First-principles data

At the DFT-r2SCAN level, C₄CoTi₃ [#65] shows a maximum local magnetic moment of 0.39 μ_B, a net magnetization of 0.00 T, a magnitude of the spin polarization at the Fermi level of 0.00 % and an energy of the lowest non-ferromagnetic order relative to the ferromagnetic state of -9 meV per magnetic atom. According to DFT-r2SCAN, Co₈Ge₃Mn₄P [#221] has a maximum local magnetic moment of 3.34 μ_B, a net magnetization of 1.35 T, a magnitude of the spin polarization at the Fermi level of 99 % and an energy of the lowest non-ferromagnetic order relative to the ferromagnetic state of 107 meV per magnetic atom. According to DFT-r2SCAN, HfMo₂O₅ [#2] has a maximum local magnetic moment of 0.50 μ_B, a net magnetization of 0.00 T and an energy of the lowest non-ferromagnetic order relative to the ferromagnetic state of -27 meV per magnetic atom. At the DFT-r2SCAN level, Cu₆O₈Pb [#225] shows a maximum local magnetic moment of 0.55 μ_B, a net magnetization of 0.00 T and an energy of the lowest non-ferromagnetic order relative to the ferromagnetic state of -79 meV per magnetic atom. According to DFT-r2SCAN, Cu₂Li₂O₃ [#139] has a maximum local magnetic moment of 0.40 μ_B, a net magnetization of 0.00 T, a magnitude of the spin polarization at the Fermi level of 0.00 % and an energy of the lowest non-ferromagnetic order relative to the ferromagnetic state of -27.3 meV per magnetic atom. According to DFT-r2SCAN, Pd₂Rh [#164] (remark: the magnetic order is undecided) has a maximum local magnetic moment of 0.30 μ_B, a net magnetization of 0.18 T, a magnitude of the spin polarization at the Fermi level of 6 % and an energy of the lowest non-ferromagnetic order relative to the ferromagnetic state of 0.0 meV per magnetic atom. According to DFT-r2SCAN, Ni₄P₂Ti [#136] (remark: the magnetic order is undecided) has a maximum local magnetic moment of 0.29 μ_B, a net magnetization of 0.10 T, a magnitude of the spin polarization at the Fermi level of 0.00 % and an energy of the lowest non-ferromagnetic order relative to the ferromagnetic state of 7 meV per magnetic atom. According to DFT-r2SCAN, As₅Cr₃EuTi [#166] (remark: the magnetic order is undecided) has a maximum local magnetic moment of 6.69 μ_B, a net magnetization of 0.43 T, a magnitude of the spin polarization at the Fermi level of 41 % and an energy of the lowest non-ferromagnetic order relative to the ferromagnetic state of -58 meV per magnetic atom. According to DFT-r2SCAN, Co2Pt3 [P4132] has a maximum local magnetic moment of 2.22 μ_B, a net magnetization of 0.93 T, a magnitude of the spin polarization at the Fermi level of 62 % and an energy of the lowest non-ferromagnetic order relative to the ferromagnetic state of 102 meV per magnetic atom. According to DFT-r2SCAN, LiMn₂N₃ [#166] has a maximum local magnetic moment of 2.01 μ_B, a net magnetization of 0.00 T, a magnitude of the spin polarization at the Fermi level of 0.00 % and an energy of the lowest non-ferromagnetic order relative to the ferromagnetic state of -184 meV per magnetic atom. According to DFT-r2SCAN, MnRuCu3As [Pm] (remark: the magnetic order is undecided) has a maximum local magnetic moment of 3.97 μ_B, a net magnetization of 0.60 T, a magnitude of the spin polarization at the Fermi level of 17 % and an energy of the lowest non-ferromagnetic order relative to the ferromagnetic state of 0.0 meV per magnetic atom. At the DFT-r2SCAN level, Sr4CoFeN4 [P21/m] (remark: the magnetic order is undecided) shows a maximum local magnetic moment of 2.45 μ_B, a net magnetization of 0.00 T and an energy of the lowest non-ferromagnetic order relative to the ferromagnetic state of -177 meV per magnetic atom. At the r²SCAN+U level, AlInNi₂O₅ [#12] shows a maximum local magnetic moment of 1.70 μ_B, a net magnetization of 0.00 T and an energy of the lowest non-ferromagnetic order relative to the ferromagnetic state of -39.7 meV per magnetic atom. At the r²SCAN+rVV10 level, Bi₂FeTe₅ [#2] shows a maximum local magnetic moment of 2.74 μ_B, a net magnetization of 0.01 T, a magnitude of the spin polarization at the Fermi level of 16 % and an energy of the lowest non-ferromagnetic order relative to the ferromagnetic state of -44 meV per magnetic atom. At the DFT-r2SCAN level, Cu3Au-type MnPd₃ (remark: the magnetic order is undecided) shows a maximum local magnetic moment of 4.18 μ_B, a net magnetization of 0.00 T, a magnitude of the spin polarization at the Fermi level of 0.00 % and an energy of the lowest non-ferromagnetic order relative to the ferromagnetic state of -4 meV per magnetic atom. When MnPd3 (long-period Cu3Au-type superlattice, I4/mmm) is measured, the ordered moment is 4.1 μB (powder, for Mn, neutron diffraction). At the DFT-r2SCAN level, tetragonal Mn2RhSn [I-4m2] shows a maximum local magnetic moment of 3.88 μ_B, a net magnetization of 0.00 T, a magnitude of the spin polarization at the Fermi level of 0.00 % and an energy of the lowest non-ferromagnetic order relative to the ferromagnetic state of -136 meV per magnetic atom. Experimentally, Mn2RhSn (I-4m2) has an ordered moment of 3.47 μB (inverse tetragonal Heusler, for Mn, 1.8 K, powder neutron diffraction) and a saturation moment per atom of 0.4925 μB (inverse tetragonal Heusler, 1.8 K, SQUID magnetometry).